Simulation summary

Calculations on the (0001) surface of Mg3Sn (P63/mmc) (7.8 Å film) with PBEsol yield a vacuum work function of 3.7 eV.
With PBE, we obtain for the (10-10) surface of CoPd (R-3m) (4.6 Å film) a vacuum work function of 4.7 eV.
Calculations on a sheet of PbSnSe2Te (R3m, no. 160) (1 layer) with r2SCAN+rVV10 (remark: doubtful) yield a vacuum work function of 4.9 eV.
Calculations on a neutral Te-on-Bi antisite in a sheet of SnBiSbTe4 (28-atom cell) with PBEsol yield a vacuum work function of 4.8 eV.
Calculations on a (1 0 0) slab of W3GeSi5 (Fmm2, no. 42) (6.8 Å film) with PBE yield a vacuum work function of 4.4 eV.
With PBEsol, we obtain for a (10-10) film of Ta2C (tantalum hemicarbide) (about 8 Å thick, with V for the outermost Ta) a vacuum work function of 3.4 eV.
Calculations on a (001) film of NiSi (nickel monosilicide) (about 9 Å thick) with PBEsol yield a vacuum work function of 4.8 eV.
Calculations on a (1 0 0) slab of CoGa3 (P4_2/mnm, no. 136) (6.3 Å film) with PBE yield a vacuum work function of 4.2 eV.
Calculations on a (10-11) slab of Sn4As3 (R-3m, no. 166) (10.6 Å film) with PBE yield a vacuum work function of 4.4 eV.
With PBEsol, we obtain for a (0 0 1) slab of Fe (iron) (Fm-3m, no. 225) (3.4 Å film) (remark: doubtful) a vacuum work function of 5.0 eV. In experiments on Fe (Im-3m), the work function is 4.67 eV ((001) face).
Calculations on the (11-20) surface of PtNi2Si6 (P-3m1) (5.9 Å film) with PBE yield a vacuum work function of 4.9 eV.
Calculations on a (100) film of CoNiSi4 (about 8 Å thick ({110} on the underlying cubic axes), with Ru for the outermost Co) with PBEsol yield a vacuum work function of 5.0 eV.